rubidium lutetium fluoride (RbLuF4) (space group P4/mmm, #123) was studied in PBE, where its calculated bandgap energy equals 5.7 eV. Within GW (G0W0 from r2SCAN), Ba3O(CO4) (space group I4/mcm, #140) is found to have a calculated bandgap energy of 6.0 eV. Within r2SCAN, lithium osmate (space group Pnma, #62) is found to have a calculated bandgap energy of 0.5 eV. ThTeI2 (space group C2/m) was studied in HSE06, where its calculated bandgap energy equals 1.6 eV. Within HSEsol, lithium cadmium aluminum sulfide (LiCd2AlS4) (space group P-42m, #111) is found to have a calculated bandgap energy of 3.3 eV. Within HSE06 with spin-orbit coupling, rucklidgeite (PbBi2Te4) (space group R-3m) is found to have a calculated bandgap energy of 0.1 eV. As measured, it has a band gap of 0.23 eV (an indirect gap, at 17 K, by angle-resolved photoemission, on a single crystal). Within HSE06, La2Hg2O2Te3 (space group I-4m2, #119) is found to have a calculated bandgap energy of 1.3 eV. lithium copper oxide (Li5CuO3) (space group Imm2, #44) was studied in r2SCANh, where its calculated bandgap energy equals 3.0 eV. CaSO4 (space group P213) was studied in HSE06, where its calculated bandgap energy equals 7.4 eV. lead tungsten technetium oxide (Pb3W2Tc2O13) (space group P1, #1) was studied in r2SCAN+U, where its calculated bandgap energy equals 1.1 eV. Within HSE06, Tl5Te2Cl (space group I4/mcm, #140) is found to have a calculated bandgap energy of 0.2 eV. potassium lithium telluride (KLiTe) (space group P4/nmm, #129) was studied in HSE06, where its calculated bandgap energy equals 3.4 eV.